Calculations on ordered Cd$_{0.2}$Zn$_{0.8}$S [R3m, No. 160] (biaxial ε$_∥$ = -1.2%, (10$\bar{1}$0) plane) with MACE-MPA-0 (machine-learned potential) yield a V/N of 21.0 Å³/atom.

Calculations on Ge2Si3 [Imm2] (+1% uniaxial strain along [001], other dimensions held) with r2SCAN yield a harmonic mean of the directional hole effective masses of 0.171 m0, a total energy per atom referenced to zero strain of 0.937 meV per atom and a uniaxial stress (tension positive) of 1.521 GPa.

Calculations on LuGa$_2$AlS$_6$ [R3, No. 146] (biaxial ε$_∥$ = +4.5%, (0001) plane) with r2SCAN yield a calculated min. direct gap of 1.289 eV.

Calculations on Fe9PtPd2 [P4/mmm] (+1% biaxial strain in the (001) plane, other dimensions held) with PBEsol yield a net magnetization of 2.10 Bohr magnetons per atom.

With PBE, we obtain for NaAg$_3$Li$_4$S$_4$ [P$\bar{4}$3m, No. 215] a bulk modulus B of 47 GPa.

Calculations on Cu2ScAlO4 [C2/m] (+0.5% uniaxial strain along [010]) with r2SCAN yield a V/N of 11.4 Å³/atom.

Calculations on LiOsSi$_2$O$_6$ [Fm$\bar{3}$m, No. 225] with MACE-MPA-0 (machine-learned potential) (remark: without LO-TO splitting) yield an ω$_{max}$(Γ) of 780 cm^-1.

Calculations on Mo$_3$Ag [P2/m, No. 10] with EAM (force field) (remark: without LO-TO splitting) yield an ω$_{max}$(Γ) of 256 cm^-1.

With BLYP, we obtain for Au$_4$InGe [P$\bar{6}$m2, No. 187] a density of states within about 0.2 eV of the Fermi energy of 0.310 states/eV per atom.

Calculations on SiCl$_3$ [C2/m, No. 12] (+2.25% shear deformation between [010] and [100]) with r2SCAN+D3(BJ) yield a lowest Γ-point phonon frequency excluding acoustic modes (imaginary reported as negative) of 27.97 cm^-1.

Calculations on WCu [P4/nmm] with PET-MAD-S 1.6 (machine-learned potential) yield a V/N of 14.1 Å³/atom.

With AM05, we obtain for Hg$_3$Se$_2$ [P$\bar{4}$2$_1$m, No. 113] (remark: doubtful: it includes the strain energy of another functional's geometry) a formation energy per atom of -0.01 eV per atom.

Calculations on ordered Sr$_{0.5}$Ca$_{0.5}$Zr$_{0.5}$Ti$_{0.5}$O$_3$ [P$\bar{4}$2$_1$m, No. 113] with rigid-ion Morse (force field) yield an energy relative to the I$\bar{4}$ ordering of 8.255 meV per atom.

With BLYP, we obtain for AgBC [P63/mmc] (remark: doubtful: it relaxed to a cell whose proportions differ from the given one's by over 8%) a density of states within about 0.2 eV of the Fermi energy of 0.276 states/eV per atom.

With PBEsol, we obtain for calcite-type AlBO$_3$ an arithmetic mean of the Voigt and Reuss shear moduli of 143.2 GPa, a Hill-averaged Young's modulus of 352.1 GPa, a second-order elastic constant C$_{11}$ of 506.8 GPa, a second-order elastic constant C$_{12}$ of 145.4 GPa and a second-order elastic constant C$_{13}$ of 93.71 GPa.

With PBE, we obtain for La$_2$PbS$_4$ [I$\bar{4}$2d, No. 122] (ε_[110] = +3%, uniaxial) a V/N of 24.7 Å³/atom.

Calculations on Sn$_4$PbGe$_3$ [P3m1, No. 156] with SevenNet-l3i5 (machine-learned potential) yield a lowest Γ-point phonon frequency excluding acoustic modes (imaginary reported as negative) of 22.09 cm^-1.

Calculations on FeCoB [Ima2] (-3% biaxial strain in the (001) plane, other dimensions held) with PBE yield a density of states within about 0.2 eV of the Fermi energy of 0.711 states/eV per atom, a spin polarisation of the electronic states near the Fermi level of -20.35 %, a largest local spin magnetic moment μ$_{spin}$ of 1.952 μB and an average in-plane stress (tensile positive) of -19.87 GPa.

In the lab, Sr2CdTeO6 (P21/c) shows a band gap of 3.8 eV (powder, diffuse reflectance). Calculations on Sr2CdTeO6 [C2/m] with HSE06@PBE yield a calculated band-gap energy of 3.36 eV.

Calculations on a two-dimensional (2D) nanosheet of BaSn$_3$O$_4$ with PBEsol (remark: doubtful) yield an ionization energy of 5.34 eV.

Calculations on Ni$_3$Sb [Pm$\bar{3}$m, No. 221] with PBEsol yield a density of states within about 0.2 eV of the Fermi energy of 0.875 states/eV per atom and a mean carrier speed at the Fermi energy of 2.666 10⁵ m/s.

With LDA, we obtain for Y$_4$Bi$_3$Sb [Pm$\bar{3}$m, No. 221] (+4.5% shear deformation between [110] and [001]) a τ of 0.811 GPa.

Calculations on InLiO [P4/mmm, No. 123] (biaxial ε$_∥$ = -2.25%, (001) plane) with LDA yield a density of states within about 0.2 eV of the Fermi energy of 0.134 states/eV per atom, a total energy per atom referenced to zero strain of 7.565 meV per atom and an average in-plane stress (tensile positive) of -4.637 GPa.

Experimentally, BaZr0.5Ti0.5O3 (alloy, Pm-3m) at ambient pressure has a band gap of 3.3 eV (diffuse reflectance). Calculations on ordered BaZr$_{0.5}$Ti$_{0.5}$O$_3$ [Fm$\bar{3}$m, No. 225] (under 10 GPa) with r2SCAN0 yield a calculated band-gap energy of 5.05 eV.